Calculated properties

When Ru3RhAl4 [No. 65] is calculated with r2SCAN-L, the density of states within about 0.2 eV of the Fermi level is 0.638 states/eV per atom. We ran GGA-PBEsol on NbN [Fm-3m] (at 1.5 GPa) (remark: doubtful) and found that its density of states within about 0.2 eV of the Fermi level is 0.431 states/eV per atom. We ran v2-sregTM on VFe2Ni3 [No. 123] (+2.4% biaxial strain in the (001) plane) and found that its density of states within about 0.2 eV of the Fermi level is 0.731 states/eV per atom, its spin polarisation near the Fermi level is -19.37 % and its largest spin moment on one atom is 2.664 μB. We ran HSE on LaTa2Ge2 [I4/mmm] (+1.5% biaxial strain in the (100) plane) and found that its density of states within about 0.2 eV of the Fermi level is 0.234 states/eV per atom. When Hf4AgIn3 [No. 139] (+2% biaxial strain in the (100) plane) is calculated with GGA-PBEsol, the density of states within about 0.2 eV of the Fermi level is 0.771 states/eV per atom, the energy relative to the unstrained cell is 6.912 meV/atom and the mean in-plane stress, positive in tension is 2.630 GPa. When ZrPt5Ag2 [No. 139] is calculated with r²SCAN, the density of states within about 0.2 eV of the Fermi level is 0.596 states/eV per atom. When Y2CoNi4Si3 [No. 115] (+1% uniaxial strain along [100]) is calculated with SOGGA, the density of states within about 0.2 eV of the Fermi level is 0.816 states/eV per atom, the spin polarisation near the Fermi level is -20.75 %, the largest spin moment on one atom is 1.531 μB, the energy relative to the unstrained cell is 0.650 meV/atom and the uniaxial stress, positive in tension is 1.658 GPa. We ran r²SCAN on tetragonal BaCoS2 and found that its density of states within about 0.2 eV of the Fermi level is 0.475 states/eV per atom, its spin polarisation near the Fermi level is -52.28 % and its largest spin moment on one atom is 1.929 μB. Measurements on BaCoS2 (P4/nmm) find an ordered moment of 3 μB (for Co, roughly, by neutron diffraction, on a powder). When MoRh6Sn [No. 123] (-1% biaxial strain in the (001) plane) is calculated with GGA-PBEsol, the density of states within about 0.2 eV of the Fermi level is 0.616 states/eV per atom, the energy relative to the unstrained cell is 3.884 meV/atom and the mean in-plane stress, positive in tension is -4.345 GPa. When LaPdCuLi [No. 160] (+3.6% shear strain between [11-20] and [1-100]) is calculated with HSE, the density of states within about 0.2 eV of the Fermi level is 0.396 states/eV per atom, the mean Fermi velocity is 5.377 10⁵ m/s, the energy relative to the unstrained cell is 2.192 meV/atom and the shear stress is 0.907 GPa. When YTaGa [P4/nmm] is calculated with HISS, the density of states within about 0.2 eV of the Fermi level is 0.315 states/eV per atom. When TiPt2Al4 [No. 166] (+1.5% biaxial strain in the (11-20) plane, other dimensions held) is calculated with GGA-PBEsol, the density of states within about 0.2 eV of the Fermi level is 0.577 states/eV per atom, the spin polarisation near the Fermi level is 54.56 %, the largest spin moment on one atom is 0.500 μB, the energy relative to the unstrained cell is 7.159 meV/atom and the mean in-plane stress, positive in tension is 4.860 GPa.